DFT results

DFT-PBEsol predicts that Zr incorporated on the Sc sublattice (Zr_Sc) in YSc2N3 [P-3m1] (1 out of 8) has an electronic DOS in a window of about ±0.4 eV centered on the Fermi energy of 0.090 states/eV per atom.
r2SCAN+rVV10 gives Ga incorporated on the Ge sublattice (Ga_Ge) (next to 5 Ge, 1 Ta and 4 Ti) in Ti2TaGe6 [C222] (1 out of 24) an electronic DOS in a window of about ±0.4 eV centered on the Fermi energy of 0.350 states/eV per atom.
EV93 predicts that the (010) surface of Li3SbO4 [P2/c] (12.2 Å film) has an electron affinity of 3.70 eV.
SCAN0 predicts that Co substituting for Al in AlN [F-43m] (1 in 27) (remark: doubtful: differences from other cells or methods may come from unequal k-meshes, smearings or other settings) has a calculated largest energy gap near the Fermi level of 2.822 eV and a calculated HOMO-LUMO gap of 2.822 eV. Experiment gives undoped AlN (zincblende, F-43m) a band gap of 5.34 eV.
DFT-r2SCAN gives S incorporated on the N sublattice (S_N) (4-fold site) in K2BC3N3 [Fdd2] (1 out of 12) a total spin moment m_s of the cell of 1 μ_B and a maximum local spin moment of 0.321 μ_B.
DFT-r2SCAN predicts that Ge incorporated on the Si sublattice (Ge_Si) in stannite-type Cu2HgSiTe4 (1 out of 5) has a substitutional energy of 0.03 eV.
DFT-PBEsol predicts that the (010) surface of TaW2Mo4 [Cm] (4.7 Å film) has an E_vac − E_F of 4.05 eV.
rev-vdW-DF2 predicts that Ta incorporated on the Nb sublattice (Ta_Nb) in Zr3NbTe8 [R-3m] (1 out of 4) has an electronic DOS in a window of about ±0.4 eV centered on the Fermi energy of 0.447 states/eV per atom.
MACE-MPA-0 (machine-learned potential) gives L12 PdCu3 [Pm-3m] an average volume per atom of 12.9 Å3/atom. When it is measured, the volume is 12.56 Å³/atom (diffraction).
DFT (LDA) predicts that the (100) surface of SrAg4 [I4/mmm] (8.6 Å film) has a calculated VBM–CBM gap of 0.00 eV.
r2SCAN+D3(BJ) predicts that a sheet of W2SnS4Se2 [Cm] (layer number N = 1) has a formation energy from the elements of -0.44 eV per atom.
DFT-PBEsol gives a (100)-oriented surface of Z-phase TaCrN [P4/nmm] (film 12.0 angstroms in thickness) an E_vac − E_F of 4.31 eV.
DFT-r2SCAN predicts that a neutral H interstitial defect (H_i) in Cd5STe4 [Cm] (30-atom supercell) has a calculated largest energy gap near the Fermi level of 1.040 eV and a calculated HOMO-LUMO gap of 0.000 eV.
DFT-HSE06 predicts that the (101) surface of Nb3Pd2 [I4/mmm] (5.5 Å film) (remark: doubtful: it includes the strain energy of another functional's geometry) has a surface energy of 2.27 J m-2.
DFT-PBEsol predicts that a (11-20)-oriented surface of Sc2SiSe [R-3m] (film 11.3 angstroms in thickness) has a surface energy of 1.41 J m-2.
MACE-MPA-0 (machine-learned potential) predicts that a neutral missing Ni atom (v_Ni) (next to 8 Al, 2 Co and 4 Rh) in Rh3CoNi3Al7 [P1] (vs. pure elements, 28 atoms/cell) has a formation enthalpy of 1.12 eV.
HISS predicts that a (11-20)-oriented surface of Nb2WMoC4 [P3m1] (film 5.9 angstroms in thickness) has an electronic DOS in a window of about ±0.2 eV centered on the Fermi energy of 0.383 states/eV per atom.
DFT-r2SCAN predicts that InAlAsSb [R3m] has a formation energy from the elements of -0.31 eV per atom.
DFT-r2SCAN predicts that Rh incorporated on the Pd sublattice (Rh_Pd) in LaPd2F8 [C2/m] (1 out of 6) has a total spin moment m_s of the cell of 0.000 μ_B and a maximum local spin moment of 0.413 μ_B.
GAM predicts that P incorporated on the Mg sublattice (P_Mg) in antifluorite Mg2Ge [Fm-3m] (1 out of 16) (remark: doubtful) has a total spin moment m_s of the cell of 0.333 μ_B and a maximum local spin moment of 0.009 μ_B.
DFT-HSE06 gives Al incorporated on the In sublattice (Al_In) in Sc3Rh2In3 [P-62m] (1 out of 9) (remark: doubtful: it includes the strain energy of another functional's geometry) a substitutional energy of 0.07 eV.
DFT-HSE06 predicts that a neutral Mg-on-Nb antisite (site 2 of 2) in MgZrNb2O8 [C2] (24-atom cell) has a calculated largest energy gap near the Fermi level of 2.546 eV, a calculated HOMO-LUMO gap of 0.040 eV, a total spin moment m_s of the cell of 3 μ_B and a maximum local spin moment of 0.803 μ_B.
DFT-r2SCAN gives a neutral Hf-on-Y antisite (site 1 of 2) in CaY2HfP4 [P2/m] (32-atom cell, from the pure elements) a formation enthalpy of 1.37 eV.
MS0 predicts that Cd incorporated on the Pt sublattice (Cd_Pt) in fluorite-type PtIn2 (12.5% Cd-doped) has an electronic DOS in a window of about ±0.4 eV centered on the Fermi energy of 0.390 states/eV per atom.